PBEsol gives SrGa4S7 (#15) a wavenumber of the lowest-lying optical phonon at the Brillouin zone centre (negative if imaginary) of 39.59 cm^-1, an average high-frequency dielectric constant of 5.538 and a polarization-averaged long-wavelength refractive index of 2.353.
HSE06 gives Fr2Li3Cl5 (#12) a theoretical density of 3.796 g/cm³, an average nearest-neighbor distance of 2.610 angstrom, a unit-cell parameter a of 15.34 angstrom, a unit-cell edge length b of 4.195 angstrom, a c-axis length of 9.598 angstrom and a conventional-cell β of 114.2 °.
PET-OMAD-S (machine-learned potential) predicts that CuPt-ordered In2AsSb has a V/N of 31 A^3/atom.
TM predicts that Ga2Al4N3As3 (Cm) (remark: doubtful: it includes the strain energy of another functional's geometry) has a heat of formation of -0.5 eV atom⁻¹.
PBEsol0 predicts that KBrCl2 (#166) has a calculated bandgap of 4.6 eV.
r2SCAN gives In4GaAsSb4 (#44) (biaxially strained by +2.4% in the (001) plane) a calculated bandgap of 0.0 eV.
PBEsol gives KBeP (#194) (remark: without LO-TO splitting) a highest optical phonon frequency at Γ of 611 cm^-1.
HISS predicts that Sc6Bi2SbS3 (C2/m) (+0.8% uniaxial strain along [010]) has a V/N of 22 A^3/atom.
HSE06+D3(BJ) predicts that CuAgAl2C2O2Cl8 (#1) has a calculated bandgap of 5.4 eV.
OFR2 predicts that LaZn2Ge2 (#12) (remark: doubtful: it includes the strain energy of another functional's geometry) has a heat of formation of -0.5 eV atom⁻¹.
WC gives Co2Zn2Si (P-3m1) a heat of formation of -0.2 eV atom⁻¹.
PET-OMAD-S (machine-learned potential) gives NaSbSe2 (#160) a V/N of 26 A^3/atom.
rVV10 predicts that V4IBr7 (#156) (remark: not the ground state) has a Poisson's ratio (Voigt–Reuss–Hill average) of 0.277.
r2SCAN gives In2Te (R-3m) (remark: without LO-TO splitting) a highest optical phonon frequency at Γ of 123 cm^-1.
PET-MAD-S 1.6 (machine-learned potential) gives LuInC3N6 (#161) a V/N of 15 A^3/atom.
r2SCAN gives In2LuAlSe4S2 (P1) an average distance from Se to its 4 nearest neighbors of 2.723 angstrom.
HSE06 predicts that CaAg2InS4 (#121) has a wavenumber of the lowest-lying optical phonon at the Brillouin zone centre (negative if imaginary) of 52.71 cm^-1.
PBEsol gives Zr2Ti2SnSb (I4mm) (on the lattice of Zr2Ti2BiSb) a density of states N(E) averaged over approximately EF ± 0.2 eV of 0.849 states/eV per atom.
r2SCAN predicts that Ba2Sc2Ag2Te5Se (#38) has a harmonic mean of the directional hole effective masses of 0.343 mₑ, an ω_max(Γ) of the simulation cell of 207.0 cm^-1 and an alloy formation enthalpy from the Cmcm parent compounds BaScAgSe3 and BaScAgTe3 of -0.279 meV/atom.
WC gives cubic BaFeO3 (#221) (under 1.5 GPa pressure) a total magnetic moment per atom of 0.7 μB per atom. Experimentally, BaFeO3 (cubic perovskite, Pm-3m) at ambient pressure has a saturation moment per atom of 0.7 μB (powder, in a saturating field, magnetisation).
PBEsol predicts that GaAl3BAs5 (#160) has a wavenumber of the lowest-lying optical phonon at the Brillouin zone centre (negative if imaginary) of 47.50 cm^-1.
PBEsol+DMFT gives La2Co2Al (Immm) a largest long-lived d-shell local moment in the paramagnetic state of 0.214 μ_B, a max. d-shell μ_inst of 1.459 μ_B and a quasiparticle mass enhancement of 1.304.
r2SCAN predicts that Al (#166) (remark: without LO-TO splitting) has a highest optical phonon frequency at Γ of 431 cm^-1.
BLYP predicts that Cs3NbO4 (Imm2) (remark: doubtful) has a harmonic mean of the directional hole effective masses of 5.408 mₑ.